InCuTiCl$_{6}$ [P312, trigonal], biaxial ε$_{∥}$ = +1.5%, (0001) plane by r²SCAN => atomic volume 26.4 Å³ per atom
Li3PSe4 [Pmn21] by AM05 => formation energy -0.76 eV atom⁻¹
Zr2Nb3CrN6 [P3m1] by MACE-MPA-0 (machine-learned potential) (remark: without LO-TO splitting) => highest phonon wavenumber at q = 0 (without LO–TO splitting) 490 cm⁻¹
molybdenum phosphide (MoP) [P6$_{3}$/mmc, hexagonal], biaxial ε$_{∥}$ = +1%, (0001) plane by GGA-PBEsol (remark: without LO-TO splitting) => highest phonon wavenumber at q = 0 (without LO–TO splitting) 458 cm⁻¹ [experiment: unstrained MoP (P-6m2): highest zone-centre phonon 409 cm⁻¹ (single crystal, Raman at room temperature)]
CsY$_{2}$TlTe$_{4}$ [P-6m2, hexagonal] by HSE12 => computed minimum vertical band gap 2.788 eV
Sr$_{3}$TiFe$_{2}$O$_{9}$ [P4/mmm, tetragonal] by TM => net magnetization 0.47 μB/atom
CaGaNO [Pca2$_{1}$, orthorhombic] by GGA-PBEsol => onset of the high-absorption region (α ≥ 10/μm) 3.909 eV, optical constant n at 589 nm 2.356, optical constant n at 193 nm 2.447, k at 193 nm 1.305
EuSrTi$_{2}$O$_{6}$ [I-42m, tetragonal], biaxial ε$_{∥}$ = +1.5%, (001) plane by MACE-MPA-0 (machine-learned potential) => atomic volume 12.5 Å³ per atom
TiOsFeAl [F-43m], +2.4% biaxial strain in the (001) plane by MACE-MPA-0 (machine-learned potential) => energy difference ΔE with respect to the unstrained lattice 19.25 meV per atom, average in-plane normal stress (+ tensile, − compressive) 8.989 GPa
C$_{5}$H$_{5}$FBrN [P2$_{1}$/m, monoclinic] by DD-r2SCANH => computed minimum vertical band gap 5.396 eV
TiBi2AlO6 [R3] by r²SCAN => atomic volume 11.9 Å³ per atom
Fe$_{2}$PtCo$_{2}$Ni$_{2}$ [C2/m, monoclinic] by GGA-PBEsol => net magnetization 1.47 μB/atom
Ge$_{3}$Si$_{6}$C [R3m, rhombohedral], biaxial ε$_{∥}$ = -1%, (0001) plane by r²SCAN => lattice parameter a 3.723 Å, unit-cell edge length c 46.41 Å, D$_{calc}$ 3.563 g/cm^3, mean distance to the closest neighbouring atom 2.230 Å, shortest bond length from Si to its first coordination sphere 1.912 Å, largest Si–ligand distance in the first coordination shell 2.384 Å
magnesium silicide (Mg$_{2}$Si) [Fm-3m, cubic], uniaxially strained by +2.4% along [111] by GGA-PBEsol (remark: without LO-TO splitting) => highest phonon wavenumber at q = 0 (without LO–TO splitting) 284 cm⁻¹ [experiment: unstrained Mg2Si (Fm-3m): highest zone-centre phonon 267 cm⁻¹ (at 300 K)]
Cu$_{2}$CdGeTe$_{4}$ [I-4, tetragonal], in the Cu$_{2}$ZnGeTe$_{4}$ lattice by r²SCAN => mean distance to the closest neighbouring atom 2.559 Å, avg. NN distance at the Cd site (4 neighbors) 2.758 Å
Cs$_{3}$Ag$_{2}$I [P4/mmm, tetragonal], uniaxially strained by +3% along [100] by HSE => unit-cell edge length c 13.79 Å, D$_{calc}$ 4.114 g/cm^3, mean distance to the closest neighbouring atom 3.995 Å, shortest bond length from Ag to its first coordination sphere 3.980 Å, largest Ag–ligand distance in the first coordination shell 4.741 Å, mean transverse normal strain -0.567 %
ScGaGe [Cmcm, orthorhombic] by WC => density of states within about 0.2 eV of the Fermi energy 0.368 states/eV per atom
CrPt$_{2}$Al [P4/mmm, tetragonal], in the CrPt$_{2}$Ga lattice by PBEsol+DMFT => long-time d-shell moment in the paramagnet (maximum over sites) 3.986 Bohr magnetons, largest instantaneous d-shell magnetic moment 4.126 Bohr magnetons
Ge5C3 [P-43m] by B3LYP => computed minimum vertical band gap 0.677 eV
MnPtS$_{2}$ [R-3m, rhombohedral], antiferromagnetic order between adjacent (0001) planes by GGA-PBEsol => density of states within about 0.4 eV of the Fermi energy 0.550 states/eV per atom, maximum local spin moment 1.848 Bohr magnetons, energy relative to the FM-initialized state 20.39 meV per Mn atom
Yb$_{2}$Eu$_{2}$Bi$_{2}$O [I4/mmm, tetragonal], (001) in-plane biaxial strain of +4.5%, no out-of-plane cell relaxation by r²SCAN (remark: 4f moments left out) => net magnetization 2.00 μB/atom
BaGd2Se3 [C2/m], +0.8% biaxial strain in the (100) plane by HSE => computed band gap E$_{g}$ 0.00 eV
Cs$_{2}$HgSe$_{2}$ [C2/m, monoclinic] by optPBE-vdW => harmonic mean of the directional hole effective masses 0.866 m0
Mn$_{4}$Co$_{3}$Pd [P4/mmm, tetragonal] by GGA-PBEsol => lowest zone-center optical phonon frequency (negative if imaginary) 96.49 cm⁻¹
C$_{10}$H$_{8}$N$_{6}$ [P2$_{1}$/c, monoclinic] by rVV10 => atomic volume 9.7 Å³ per atom [experiment: volume 10.30 Å³/atom (288 K, diffraction)]
BaCaMg$_{4}$As$_{4}$ [Cmmm, orthorhombic] by r²SCAN => atomic volume 24.6 Å³ per atom
TiNi4Pt5 [P4/mmm] by EAM (force field) (remark: without LO-TO splitting) => highest phonon wavenumber at q = 0 (without LO–TO splitting) 249 cm⁻¹
Ti$_{2}$ZnN [R-3m, rhombohedral], uniaxially strained by +0.8% along [1-100] by r²SCAN => atomic volume 13.0 Å³ per atom
URuB$_{4}$ [Cmmm, orthorhombic], uniaxially strained by +2% along [001] by r²SCAN => density of states within about 0.4 eV of the Fermi energy 0.856 states/eV per atom, energy difference ΔE with respect to the unstrained lattice 4.554 meV per atom, uniaxial tensile stress (negative in compression) 7.006 GPa
argon (Ar) [Im-3m, cubic], at a pressure of 2 GPa by SCAN0 => computed band gap E$_{g}$ 11.74 eV [experiment: Ar (Fm-3m) at ambient pressure: band gap 14.16 eV (limit of the j=3/2 exciton series)]
In$_{3}$GaAs$_{3}$Sb [P4/mmm, tetragonal] by DFT-LDA => atomic volume 22.4 Å³ per atom
TeAsI [Pm, monoclinic], Pm ordering, 67% unlike pairs by MACE-MPA-0+D3(BJ) (machine-learned potential) (remark: doubtful) => energy difference ΔE with respect to the P21/m ordered configuration 114.7 meV per atom